Simulation summary

PET-MAD-S 1.6 (machine-learned potential) gives Mg3ZnS2Te2 (#25) a volume of 26.7 Å³ per atom. DFT (PBEsol) gives the W-Ni-Al compound W2NiAl3 (#166) (uniaxially strained by -3% along [0001]) a lowest optical phonon at the zone centre (negative if imaginary) of 118.8 cm⁻¹. HSE06 hybrid DFT predicts that the Sr-Ir-Cu-Zn compound SrIrCuZn (#160) has a lowest optical phonon at the zone centre (negative if imaginary) of 65.82 cm⁻¹. HISS predicts that L21 LaAg2In has a calculated band gap of 0.00 eV. AM05 gives the Y-Sc-Ag compound YScAg3 (#63) (remark: doubtful: it includes the strain energy of another functional's geometry) a formation energy of -0.27 eV per atom. CHGNet 0.3.0 (machine-learned potential) gives SnSi3 (Imm2) a volume of 23.9 Å³ per atom. r2SCAN+D3(BJ)-ATM predicts that Li3Lu2ScTe6 (lithium lutetium scandium telluride) (#162) has a calculated band gap of 1.06 eV. r2SCAN meta-GGA gives CoNbO3 (R-3) a lowest optical phonon at the zone centre (negative if imaginary) of 126.3 cm⁻¹. DFT (PBEsol) predicts that NiCuAs (P4/nmm) has a lowest optical phonon at the zone centre (negative if imaginary) of 88.07 cm⁻¹. mBJ gives BeScAlSe4 (beryllium scandium aluminum selenide) (#82) (lattice fixed to that of BeGaAlSe4) a calculated band gap of 2.71 eV. PBEsol+D3(BJ)-ATM gives CsRbTe (cesium rubidium telluride) (#129) (ε_biax = +3% in the (001) plane) an energy relative to the unstrained cell of 5.729 meV/atom and a mean in-plane stress, positive in tension of 0.611 GPa. DFT (PBEsol) gives Cs2HgFBr3 (#71) a lowest optical phonon at the zone centre (negative if imaginary) of -31.17 cm⁻¹, a mean electronic relative permittivity of 3.682 and a long-wavelength refractive index (mean over directions) of 1.919. r2SCAN+rVV10 gives the W-Au-Ni compound WAuNi2 (#119) a formation energy of 0.23 eV per atom. PET-OMat-S (machine-learned potential) gives CaMgS2 (calcium magnesium sulfide) (#123) a lowest optical phonon at the zone centre (negative if imaginary) of 112.4 cm⁻¹. r2SCAN meta-GGA gives wurtzite indium monoarsenide a lowest optical phonon at the zone centre (negative if imaginary) of 41.89 cm⁻¹, a mean lattice thermal conductivity at 300 K of 25.57 W/(m K), a lattice thermal conductivity across the c axis at 300 K of 25.00 W/(m K), a lattice thermal conductivity along the c axis at 300 K of 26.71 W/(m K) and a mean lattice thermal conductivity at 300 K with a single isotope of each element of 25.62 W/(m K). Experimentally, InAs (P63mc) has a thermal conductivity of 14 W/(m K) (nanostructure, 70 nm, along c, 295 K, 3-omega on suspended single nanowires). HSE06 hybrid DFT gives MgPtPdAl (F-43m) a formation energy of -1.05 eV per atom. HSE06 hybrid DFT predicts that MgCu2SiS4 (#31) (ε_biax = -2.4% in the (010) plane) has a calculated band gap of 3.24 eV. In the lab, unstrained MgCu2SiS4 (orthorhombic, Pmn21) shows a band gap of 3.2 eV. r2SCAN meta-GGA predicts that BaAu2O2 (barium gold oxide) (#141) has a lattice constant a of 6.007 Å, a lattice constant c of 10.61 Å, a density of 9.772 g/cm³, a mean distance to the nearest neighbour of 2.148 Å and a mean distance from Ba to its 2 nearest neighbours of 2.610 Å. DFT (PBEsol) predicts that Mg2CdZnTe2Se2 (#25) has a lowest optical phonon at the zone centre (negative if imaginary) of 38.17 cm⁻¹. r2SCAN meta-GGA gives Ir5Al4Ge (iridium aluminum germanide) (#123) (uniaxially strained by -2% along [110]) (remark: doubtful: the k-mesh, or the interpolation on it, may be too coarse; without LO-TO splitting) a highest zone-center phonon frequency of 432 cm⁻¹. TM gives Ca2CdSnN (calcium cadmium tin nitride) (#123) a volume of 21.4 Å³ per atom. rVV10 gives InGa2TeSe2 (P3m1) (+1.2% biaxial strain in the (0001) plane) a volume of 29.7 Å³ per atom. optB88-vdW gives Sc2Ga2AlN5 (scandium gallium aluminum nitride) (#160) a calculated band gap of 1.42 eV. PET-OMat-S+D3(BJ) (machine-learned potential) predicts that Li3BaSr2P3 (lithium barium strontium phosphide) (#155) has a transverse speed of sound in a polycrystal of 2.841 km/s and an elastic Debye temperature of 331.8 K. r2SCAN+SOC gives ZrVC (zirconium vanadium carbide) (#11) a density of states within about 0.2 eV of the Fermi level of 0.787 states/eV per atom. DFT (PBEsol) gives the Ta-Nb-Ga compound TaNb2Ga (#123) a bulk modulus of 186 GPa. rev-vdW-DF2+U predicts that Sc3VO4Br4 (#42) (under 3 GPa pressure) has a net magnetic moment of 0.17 μB per atom. r2SCAN+D3(BJ) predicts that Bi3SbS3Te3 (#6) (uniaxially strained by -2.4% along [010]) has a volume of 29.8 Å³ per atom. r2SCAN+rVV10 gives In3GaAlAs5 (indium gallium aluminum arsenide) (#160) (remark: doubtful: the gap is so narrow that the bands may be inverted) a hole mass (harmonic mean over directions) of 0.073 m_e. DFT (PBEsol) gives K2InBiBr6 (potassium indium bismuth bromide) (#146) a static dielectric constant of 15.2. r2SCAN meta-GGA predicts that GaScInN3 (gallium scandium indium nitride) (#10) has a volume of 11.2 Å³ per atom. r2SCAN meta-GGA predicts that RbPtO6Cl (#149) (uniaxially strained by +1% along [0001]) has a lowest optical phonon at the zone centre (negative if imaginary) of 63.47 cm⁻¹, a mean electronic relative permittivity of 4.212, a long-wavelength refractive index (mean over directions) of 2.052 and a birefringence (extraordinary less ordinary index) of -0.670.